Bi₃Cr₂MnO₉ in #36
functional: PBE+U
formation energy: -1.8 eV/atom

Au₄GeSiSb₄ in #38
functional: DFT (PBEsol)
formation energy: 0.1 eV/atom

Pb₂CGe in #115
functional: rev-vdW-DF2
remark: doubtful: it includes the strain energy of another functional's geometry
formation energy: 1.0 eV/atom

HfSi5N8 in Pm
functional: DFT (LDA)
remark: doubtful: it includes the strain energy of another functional's geometry
formation energy: -1.3 eV/atom

NiPd in P-6m2
functional: DFT (r2SCAN)
formation energy: 0.1 eV/atom

TaNbBi₂ in #44
functional: PET-OMAD-S (machine-learned potential)
formation energy: 0.4 eV/atom

SrCaHfBiO6 in F-43m
functional: DFT (PBE)
formation energy: -2.4 eV/atom

Cu₂ZnSnSe₄ in #39
functional: PET-OMat-S (machine-learned potential)
formation energy: -0.3 eV/atom
measured: Cu2ZnSnSe4 (I-4): formation enthalpy = -392 kJ/mol, or -0.5079 eV/atom (calorimetry of direct synthesis from the elements)

Ge₂As₂STe₄ in #8
functional: SevenNet-l3i5 (machine-learned potential)
formation energy: 0.0 eV/atom

InBNP in P-6m2
functional: r2SCAN+D3(BJ)
formation energy: 0.3 eV/atom

BaMgF4 in P4/mmm
functional: DFT (PBE)
formation energy: -3.5 eV/atom

VSnSe₄ in #164
functional: DFT (LDA)
remark: doubtful: it includes the strain energy of another functional's geometry
formation energy: -0.4 eV/atom

AgCrSe2 in R-3m
functional: DFT (PBE)
formation energy: -0.3 eV/atom

ScAlO₃ in #74
functional: DFT (PBEsol)
formation energy: -3.3 eV/atom

SnGe2Sb2Se6 in R3m
functional: MACE-MPA-0 (machine-learned potential)
remark: doubtful: it includes the strain energy of another functional's geometry
formation energy: -0.2 eV/atom

HgMnS₂ in #8
functional: RPBE
remark: doubtful: it includes the strain energy of another functional's geometry
formation energy: -0.5 eV/atom

In₂PSb in #156
functional: DFT (PBE)
formation energy: -0.1 eV/atom

La2VAlO6 in P4/mmm
functional: RPBE
remark: doubtful: it includes the strain energy of another functional's geometry
formation energy: -2.9 eV/atom

TiNi in #123
functional: DFT (PBEsol)
formation energy: -0.4 eV/atom
measured: TiNi (CsCl type, Pm-3m): formation enthalpy = -15.9 kcal/mol (298 K)

Sn₃SiC₄ in #215
functional: PET-OMAD-S (machine-learned potential)
formation energy: 0.6 eV/atom

SnPtS₂Se₂ in #6
functional: DFT (LDA)
remark: doubtful: it includes the strain energy of another functional's geometry
formation energy: -0.4 eV/atom

SnSiO4 in F-43m
functional: PW91
formation energy: -2.0 eV/atom

FeCl₃ in #193
functional: SevenNet-0 (machine-learned potential)
remark: doubtful: it includes the strain energy of another functional's geometry
formation energy: -0.8 eV/atom
measured: FeCl3 (R-3): formation enthalpy = -399 kJ/mol (298 K)

CrVO₄ in #31
functional: DFT (r2SCAN)
remark: doubtful: it includes the strain energy of another functional's geometry
formation energy: -2.3 eV/atom

InGa₂As₃ in #44
functional: DFT (PBE)
formation energy: -0.3 eV/atom

B-Ta₂O₅ in #15
functional: DFT (r2SCAN)
remark: doubtful: it includes the strain energy of another functional's geometry
formation energy: -3.1 eV/atom
measured: Ta2O5 (phase not stated): formation enthalpy = -488.8 kcal/mol (298 K, combustion calorimetry)

Sb₄N₃F₃ in #12
functional: DFT (PBE)
formation energy: -0.6 eV/atom

Li₂Ca₂Mg₂O₅ in #164
functional: revTPSS
remark: doubtful: it includes the strain energy of another functional's geometry
formation energy: -2.6 eV/atom

Na₂ZnGe in #63
functional: SevenNet-0 (machine-learned potential)
formation energy: -0.2 eV/atom

BaCaRuO4 in I4mm
functional: MACE-MPA-0 (machine-learned potential)
formation energy: -2.1 eV/atom

Fe₂PtNi in #65
functional: DFT (PBEsol)
formation energy: -0.1 eV/atom

InAl₃O₆ in #8
functional: LAK
remark: doubtful: it includes the strain energy of another functional's geometry
formation energy: -2.8 eV/atom